Q: What does r2SCAN give for NbGe in F-43m (remark: without LO-TO splitting)?
A: The ω_max(Γ) is 259 1/cm.

Q: What does LDA give for MgCdZn2O4 in P3m1 (P3m1 chemical order, 40% hetero-pairs)?
A: The average volume per atom is 12.6 Å3/atom.

Q: What does PBE0@PBE give for K2ClBr in R-3m ((0001) in-plane biaxial strain of -3%, no out-of-plane cell relaxation)?
A: The computed direct band gap is 6.765 eV.

In experiments on unstrained YTiGe (P4/nmm), a = 4.049, c = 7.63 Å (diffraction).
Q: What does PBEsol give for YTiGe in P4/nmm (ε_biax = +2.4% in the (001) plane)?
A: The cell parameter a is 4.108 Å, the cell length c is 7.467 Å, the ρ is 5.520 g cm⁻³, the avg. NN distance r_NN is 2.825 Å, the shortest bond length from Ge to its first coordination sphere is 2.736 Å and the maximum first-shell Ge–neighbour separation r_max is 3.096 Å.

Q: What does PET-MAD-S 1.6 (machine-learned potential) give for SnGe7 in Amm2?
A: The E_form is 0.03 eV per atom.

Task: estimate the GLLB-SC result for Zn2TeSe in P3m1.
Answer: direction-averaged hole mass m_h (harmonic mean) 0.264 m0

Q: What does SevenNet-l3i5 (machine-learned potential) give for Hg2Mg4Se5Te in P3m1?
A: The lowest zone-center optical phonon frequency (negative if imaginary) is 18.71 1/cm.

Q: What does GFN1-xTB (tight binding) give for Ge4Si in R-3m?
A: The second-order elastic constant C44 is 32.84 GPa, the Poisson's ratio (Voigt–Reuss–Hill average) is 0.284, the empirically predicted hardness H_V is 5.476 GPa, the polycrystalline longitudinal sound velocity is 5.204 km/s, the speed of sound (shear waves, polycrystal) is 2.860 km/s and the Debye temperature derived from elastic moduli is 329.7 K.

Task: estimate the PBE result for TiAl3C3 in P63/mmc (ε_biax = -1% in the (0001) plane).
Answer: strain-induced change in total energy 3.218 meV/atom and ⟨σ_∥⟩ (tension positive) -4.713 GPa

Q: What does PET-OMat-S (machine-learned potential) give for CdMg3O4 in P-4m2?
A: The lowest zone-center optical phonon frequency (negative if imaginary) is 87.76 1/cm.

Q: What does WC give for ScAlO3 in I4/mcm (at a pressure of 4 GPa) (remark: doubtful)?
A: The direction-averaged hole mass m_h (harmonic mean) is 1.084 m0.

Q: What does PBEsol give for Sn2Ge5Pb in P3m1?
A: The density of states within about 0.2 eV of the Fermi energy is 0.257 states/eV per atom.

Task: estimate the r2SCAN result for AgGaSeTe in Cm (uniaxial [001] strain of -0.8%).
Answer: average volume per atom 23.3 Å3/atom

Q: What does PBE+rVV10L give for InGaSe2Te in R3m (at 2 GPa)?
A: The computed band gap is 0.00 eV.

Task: estimate the PBE+D3(BJ) result for Sc2TeSe in P3m1 (ε_biax = -0.8% in the (0001) plane).
Answer: cell parameter a 3.814 Å, cell length c 22.52 Å, ρ 5.208 g cm⁻³, avg. NN distance r_NN 2.764 Å, shortest bond length from Se to its first coordination sphere 2.602 Å and maximum first-shell Se–neighbour separation r_max 2.804 Å

Q: What does MACE-MPA-0 (machine-learned potential) give for Al3SbAs2 in P3m1 (ε_biax = -1.5% in the (0001) plane) (remark: without LO-TO splitting)?
A: The ω_max(Γ) is 356 1/cm.

Task: estimate the MACE-MPA-0+D3(BJ) (machine-learned potential) result for SnGeSi2O8 in P2/m.
Answer: average volume per atom 9.4 Å3/atom

Q: What does LDA give for ScNbCo2Sn2 in R3m?
A: The E_form is -0.43 eV per atom.

Task: estimate the HSE06 result for a sheet of HfZr2Se6.
Answer: computed direct band gap 1.967 eV

Task: estimate the MACE-MPA-0 (machine-learned potential) result for Sn5Ge3 in Cm (Cm chemical order, 50% hetero-pairs).
Answer: relative energy vs. the Cm ordering with 75% heteroatomic pairs 18.81 meV/atom

Q: What does PBE+U give for K2NiSe2O6 in R-3m?
A: The net spin moment is 0.00 μB/atom.

Task: estimate the PBEsol result for Si3GeO8 in R-3 (ε_biax = +1.5% in the (0001) plane).
Answer: average volume per atom 7.8 Å3/atom

Task: estimate the PBEsol result for MgGeNBi in P3m1 (remark: without LO-TO splitting).
Answer: ω_max(Γ) 625 1/cm

When BAs (F-43m) is measured, the band gap is 1.8 eV (approximate value).
Q: What does PBEsol+D3(BJ) give for cubic BAs in F-43m?
A: The computed band gap is 1.28 eV.